First-principles data

Crystal, Space group, System, Method, Remark, Result, lab value
SrSnSe2, No. 166, "(11-20) surface, 6.6-Å-thick slab", PBE, -, mean distance to the nearest neighbour 3.006 Å; distance between the film's outermost nuclei 4.267 Å; shortest distance between two atoms 2.907 Å, -
GeSi2N4, No. 11, -, PBEsol, -, volume 11.2 Å³/atom, -
α-quartz GeO2, No. 152, "(0001) surface, 17.1-Å-thick slab", PBEsol, -, ionization potential 8.33 eV, -
Zn3O2S, No. 44, "(100) surface, 6.9-Å-thick slab", PBE, -, ionization potential 6.08 eV, -
CuAl3, No. 12, "(010) surface, 8.3-Å-thick slab", PW91, -, work function 4.08 eV, -
In3PAs2, No. 44, "(010) surface, 12.8-Å-thick slab", optB88-vdW, -, computed band gap 0.66 eV, "bulk In3PAs2 (alloy, F-43m): band gap = 0.7 eV (0 K, transmission edge and photoluminescence)"
Ga6AlAs6Sb, No. 1, "neutral Sb-on-Ga antisite (Sb_Ga) (site 3 of 6), 28 atoms/cell", PBEsol, -, mean outward shift of the defect site's first shell of neighbours 0.247 Å; largest shift of a host atom 0.474 Å, -
Na3AsP2H18, No. 164, -, WC, doubtful: it includes the strain energy of another functional's geometry, energy of mixing from NaPH6 and NaAsH6 in the R-3m structure 2.609 meV/atom, -